PBEsol+SOC gives BaSrCrTaO6 (F-43m) (remark: not the ground state) a magnetic moment of 0.3 Bohr magnetons per atom. N12 predicts that tetragonal La2Co2GeSi (P4mm, tetragonal) has a magnetic moment of 0.1 Bohr magnetons per atom. DD-r2SCANH gives tetragonal K2MnCl4Br2 (I4/mmm, tetragonal) a magnetic moment of 0.3 Bohr magnetons per atom. WC predicts that ScTiMn4 (F-43m) has a magnetic moment of 0.2 Bohr magnetons per atom. DFT-PBEsol predicts that tetragonal CaFeO2 (P4/mmm, tetragonal) has a magnetic moment of 0.7 Bohr magnetons per atom. DFT (LDA) gives trigonal BaGd2O3 (P-3m1, trigonal) (remark: not the ground state) a magnetic moment of 2.3 Bohr magnetons per atom. r2SCAN+rVV10 predicts that orthorhombic CuGeO3 (Pmma) (+0.5% biaxial strain in the (001) plane) (remark: not the ground state) has a magnetic moment of 0.2 Bohr magnetons per atom. r2SCAN+SOC predicts that tetragonal Mn2CoAl3 (P4/mmm, tetragonal) has a magnetic moment of 0.9 Bohr magnetons per atom. DFT-HSE06 gives Heusler Co2MnGa (Fm-3m, cubic) (biaxially strained by -2% in the (111) plane) a magnetic moment of 1.8 Bohr magnetons per atom. Experimentally, unstrained Co2MnGa (Fm-3m) has a saturation moment per atom of 1.02 μB. DFT-r2SCAN gives cubic SrFeO3 a magnetic moment of 0.8 Bohr magnetons per atom. In experiments on it, the saturation moment per atom is 0.7 μB (in a saturating field, 4 K, pulsed-field magnetization along [111]). r2SCAN+rVV10 gives cubic BaSrCaFeSe6 (F-43m, cubic) a magnetic moment of 0.4 Bohr magnetons per atom. DFT-PBEsol gives trigonal BaRhAsO6 (P312, trigonal) (constrained to the BaRhSbO6 lattice) a magnetic moment of 0.2 Bohr magnetons per atom. DFT (LDA) predicts that tetragonal Ni3Fe (I4/mmm, tetragonal) has a magnetic moment of 1.1 Bohr magnetons per atom. When Ni3Fe (Cu3Au type, Pm-3m) is measured, the saturation moment per atom is 1.2 μB (0 K, ordered state). vdW-DF-C09 gives tetragonal MnFe2ZnN (P4/mmm, tetragonal) (+2% (110) biaxial strain, out-of-plane dimension fixed) a magnetic moment of 1.4 Bohr magnetons per atom. DFT-PBEsol gives rhombohedral Gd2N (R-3m, rhombohedral) a magnetic moment of 5.0 Bohr magnetons per atom. LAK gives trigonal BaMnWO6 (P312, trigonal) a magnetic moment of 0.3 Bohr magnetons per atom.